cubic perovskite PbHfO3 by r2SCANh → calculated Eg (direct) 3.55 eV, calculated Eg (with SOC) 3.14 eV, density 10.26 g/cm^3, energy above the convex hull of competing phases 71 meV per atom; vs experiment: PbHfO3 (perovskite, Pbam): band gap = 3.4 eV (optical measurement)
trigonal TeO2 [P3221] by HSE → calculated Eg (direct) 2.39 eV; vs experiment: TeO2 (alpha-TeO2 (paratellurite), P41212): smallest direct gap = 3.79 eV (powder, diffuse reflectance spectroscopy)